## tetragonal Pt₅Fe₄ in I4/mmm
GGA-PBEsol results
mean atomic volume: 14 Å3/atom

## monoclinic SnLi₂MgSSe₃ in Cm
PET-OMat-S (machine-learned potential) results
compression modulus: 34 GPa

## hexagonal Ga₂Pt₄HfY in P6̄m2
GGA-PBEsol results
formation energy from the elements: -1.0 eV atom⁻¹

## orthorhombic IrCrSe in Cmcm, lattice parameters set to CrIrTe values
r2SCAN+D3(BJ) results
remark: without LO-TO splitting
highest optical phonon frequency at Γ: 336 cm^-1

## tetragonal GaZn₂NaO₄ in I4̄2m, -1% biaxial strain parallel to (110)
DFT-LDA results
mean atomic volume: 12 Å3/atom

## tetragonal Ga₆InP₇ in I4̄m2
evGW@r2SCAN results
calculated lowest direct band-gap energy E_dir: 2.082 eV

## rhombohedral Lu₄Ba₃O₉ in R3
r²SCAN results
lowest optical-branch frequency at the BZ center (negative for an imaginary mode): 33.88 cm^-1
one-third of the trace of the high-frequency dielectric tensor: 4.011
directionally averaged long-wavelength refractive index: 2.003
n_e − n_o: 0.036

## orthorhombic Al₂BaSe₂Te₂ in Cccm
DD-RSH-CAM results
calculated electronic band gap: 3.4 eV

## rhombohedral RbBrF₂ in R3̄m, -0.75% biaxial strain parallel to (0001)
GGA-PBEsol results
energy relative to the unstrained structure: 0.168 meV atom⁻¹
mean in-plane normal stress in the tension-positive convention: -0.134 GPa

## HfIrRh2 in P4/mmm
GGA-PBEsol results
resistivity ρ at 300 K: 10 uOhm cm

## orthorhombic Ca₃SiF₂ in Cmcm
PBE0 results
calculated electronic band gap: 2.2 eV

## In3AlBi4 in R3m
HSE results
mean atomic volume: 37 Å3/atom

## hexagonal Ti₃C₂P in P6₃/mmc
GGA-PBEsol results
mean atomic volume: 11 Å3/atom

## Ti3Sn in Pm-3m
HSE results
remark: doubtful
Fermi-surface average of v_F: 2.222 10⁵ m/s

## hexagonal Cu₃Pd in P6₃/mmc
GGA-PBEsol results
mean density of states in a window of roughly ±0.2 eV centred on E_F: 0.341 states/eV per atom
total-energy difference E − E_I4/mmm: 0.19 meV atom⁻¹

## CaO2 in Pna21, -3% biaxial strain in the (001) plane
r²SCAN results
distance from Ca to its farthest first-shell neighbor: 2.468 Å
out-of-plane strain ε_⊥ for the (001) orientation: 2.969 %

## Mg5Se2Te3 in I-4m2, +1.6% uniaxial strain along [001], other dimensions held
GGA-PBEsol results
lowest optical-branch frequency at the BZ center (negative for an imaginary mode): 38.34 cm^-1
one-third of the trace of the high-frequency dielectric tensor: 5.357
directionally averaged long-wavelength refractive index: 2.314
n_e − n_o: 0.007

## tetragonal MgRb₂GeO₄ in I4̄
GGA-PBEsol results
compression modulus: 58 GPa

## trigonal ScRbS₂ in P3̄m1
GGA-PBEsol results
remark: without LO-TO splitting
highest optical phonon frequency at Γ: 329 cm^-1

## rhombohedral nickel metasilicate in R3c
GGA-PBEsol results
hole conductivity effective mass (directional harmonic mean): 2.838 m_0
polycrystalline shear modulus in the Voigt-Reuss-Hill approximation: 146.1 GPa
VRH Young's modulus: 367.6 GPa
stiffness matrix element C11: 476.2 GPa
stiffness matrix element C12: 173.8 GPa
stiffness matrix element C13: 143.6 GPa

## tetragonal AgPdY₂ in P4/mmm, -1% biaxial strain parallel to (110)
HSE results
energy relative to the unstrained structure: 2.049 meV atom⁻¹
mean in-plane normal stress in the tension-positive convention: -1.389 GPa

## trigonal Sn₂BaTe₃ in P3̄m1
GGA-PBEsol results
stiffness matrix element C13: 33.55 GPa
stiffness matrix element C33: 63.42 GPa
stiffness matrix element C44: 38.96 GPa
polycrystalline Poisson's ratio ν (Hill average): 0.262
longitudinal sound speed in the polycrystalline material: 3.441 km s⁻¹
polycrystalline transverse sound velocity: 1.953 km s⁻¹

## cubic SnMoZr₆ in Pm3̄
r2SCAN+SOC results
formation energy from the elements: -0.1 eV atom⁻¹

## rhombohedral Sn₂SrN₂ in R3̄m
vdW-DF2 results
mean atomic volume: 22 Å3/atom

## monoclinic silicon phosphide in C2/m
LC-ωPBE results
calculated electronic band gap: 5.9 eV
measured: SiP (Cmc21): band gap 1.71 eV

## tetragonal RhRuSrP₂ in I4̄m2
GGA-PBEsol results
resistivity ρ at 300 K: 34 uOhm cm

## monoclinic Al₄NP₂As in Cm
GGA-PBEsol results
polycrystalline shear modulus in the Voigt-Reuss-Hill approximation: 50.00 GPa
VRH Young's modulus: 127.9 GPa
polycrystalline Poisson's ratio ν (Hill average): 0.279
Vickers hardness H_V from an empirical formula: 7.549 GPa
longitudinal sound speed in the polycrystalline material: 7.370 km s⁻¹

## tetragonal Ga₃CuAs₂Se₂ in P4̄m2, at 4.5 GPa
r²SCAN results
lowest optical-branch frequency at the BZ center (negative for an imaginary mode): 54.05 cm^-1

## Ba3RaF8 in Pm-3m
HSE results
mass density: 5.358 g cm⁻³
mean nearest-neighbour distance: 2.701 Å
lattice parameter a: 6.256 Å
mean interatomic distance between radium and its 8 nearest neighbouring atoms: 2.745 Å
mean interatomic distance between barium and its 8 nearest neighbouring atoms: 2.697 Å

## orthorhombic In₃Zn₃Ag₃TiZr₂ in Cmm2
HSE results
calculated electronic band gap: 0.0 eV

## CrSn2 in P6222
r²SCAN results
remark: not the ground state
mean density of states in a window of roughly ±0.2 eV centred on E_F: 0.575 states/eV per atom
degree of spin polarisation around E_F: -1.82 %
largest local spin magnetic moment μ_spin: 4.026 Bohr magnetons

## tetragonal NiAu₂Sr₂O₂Se₂ in I4/mmm
PBEsol+DMFT results
maximum PM-phase persistent d-shell moment: 1.804 Bohr magnetons
largest instantaneous d-shell moment m_inst: 1.862 Bohr magnetons